Mo₅Si₃Te₃Se₇S₆ in Pm, gap: HSE06, wavelength: 589, thickness: 500
functional: an independent-particle absorption spectrum (r2SCAN+rVV10, shifted to HSE06's gap)
calculated offset of the absorption edge above E_g: 0.01 eV
refractive index at a wavelength of 589 nm: 3.49
birefringence Δn at 589 nm: 1.153

spinel Lu₂CdS₄, gap: HSE06, wavelength: 400, thickness: 500
functional: an independent-particle absorption spectrum (r2SCAN+rVV10, shifted to HSE06's gap)
calculated offset of the absorption edge above E_g: 0.32 eV
refractive index at a wavelength of 400 nm: 2.68
birefringence Δn at 400 nm: 0.000

GaO in P4₂/m
functional: an independent-particle absorption spectrum (r2SCAN, shifted to HSE06's gap)
calculated offset of the absorption edge above E_g: 0.36 eV
birefringence Δn at 589 nm: 0.015
refractive index at a wavelength of 589 nm: 1.95

FrH in Pm3̄m
functional: an independent-particle absorption spectrum (r2SCAN, shifted to HSE06's gap)
calculated offset of the absorption edge above E_g: 0.05 eV
birefringence Δn at 589 nm: 0.000
refractive index at a wavelength of 589 nm: 1.95

YCuO₃ in Pnma
functional: r2SCAN+U
calculated offset of the absorption edge above E_g: 0.16 eV
birefringence Δn at 589 nm: 0.294
refractive index at a wavelength of 589 nm: 2.16

IrAlSi₆ in R3̄, gap: HSE06, wavelength: 633, thickness: 500
functional: an independent-particle absorption spectrum (r2SCAN, shifted to HSE06's gap)
calculated offset of the absorption edge above E_g: 0.64 eV
refractive index at a wavelength of 633 nm: 5.91
birefringence Δn at 633 nm: 0.518

KCdCl₃ in Pnma, gap: HSE06, wavelength: 589, thickness: 500
functional: an independent-particle absorption spectrum (r2SCAN+rVV10, shifted to HSE06's gap)
calculated offset of the absorption edge above E_g: 0.19 eV
refractive index at a wavelength of 589 nm: 1.79
birefringence Δn at 589 nm: 0.020
measured: refractive index 1.708 (powder, at 589 nm, middle principal value, grain immersion in white light)

HgZnSi₂As₄ in Pc, gap: own, wavelength: 1064, thickness: 500
functional: r2SCAN meta-GGA
calculated offset of the absorption edge above E_g: 0.17 eV
calculated Kane energy at the minimum direct band gap: 4.55 eV
refractive index at a wavelength of 1064 nm: 3.54
birefringence Δn at 1064 nm: 0.059

Pt₂GaSbS₂ in P2₁, gap: G0W0, wavelength: 248, thickness: 500
functional: an independent-particle absorption spectrum (r2SCAN, shifted to G0W0's gap)
calculated offset of the absorption edge above E_g: 0.56 eV
refractive index at a wavelength of 248 nm: 2.42
birefringence Δn at 248 nm: 0.355

Si₃As₁₁ in Pm, gap: HSE06, wavelength: 589, thickness: 500
functional: an independent-particle absorption spectrum (r2SCAN, shifted to HSE06's gap)
calculated offset of the absorption edge above E_g: 0.22 eV
refractive index at a wavelength of 589 nm: 4.04
birefringence Δn at 589 nm: 0.587

Cs2HgCdF6 in Fm-3m, gap: HSE06, wavelength: 589, thickness: 500
functional: an independent-particle absorption spectrum (r2SCAN, shifted to HSE06's gap)
calculated offset of the absorption edge above E_g: 1.73 eV
refractive index at a wavelength of 589 nm: 1.63
birefringence Δn at 589 nm: 0.000

CdGeTe2 in Pnma
functional: an independent-particle absorption spectrum (r2SCAN+rVV10, shifted to HSE06's gap)
calculated offset of the absorption edge above E_g: 0.18 eV
birefringence Δn at 589 nm: 1.268
refractive index at a wavelength of 589 nm: 4.49

ZrNbO₃N in P2₁/c, gap: G0W0, wavelength: 589, thickness: 500
functional: an independent-particle absorption spectrum (r2SCAN, shifted to G0W0's gap)
calculated offset of the absorption edge above E_g: 0.06 eV
refractive index at a wavelength of 589 nm: 2.66
birefringence Δn at 589 nm: 0.199

AlSbO₄ in Cmmm, gap: G0W0, wavelength: 589, thickness: 500
functional: an independent-particle absorption spectrum (r2SCAN, shifted to G0W0's gap)
calculated offset of the absorption edge above E_g: 0.72 eV
refractive index at a wavelength of 589 nm: 1.84
birefringence Δn at 589 nm: 0.072

Lu2O3 in R-3c, gap: HSE06, wavelength: 1030, thickness: 500
functional: an independent-particle absorption spectrum (r2SCAN, shifted to HSE06's gap)
calculated offset of the absorption edge above E_g: 0.06 eV
refractive index at a wavelength of 1030 nm: 1.96
birefringence Δn at 1030 nm: 0.045
measured: Lu2O3 (Ia-3): refractive index 1.9349 (single crystal, at 589.3 nm, small-prism refractometry)

CuNbMo₂Se₆ in Cmc2₁, gap: HSE06, wavelength: 248, thickness: 500
functional: an independent-particle absorption spectrum (r2SCAN, shifted to HSE06's gap)
calculated offset of the absorption edge above E_g: 0.32 eV
refractive index at a wavelength of 248 nm: 2.71
birefringence Δn at 248 nm: 1.292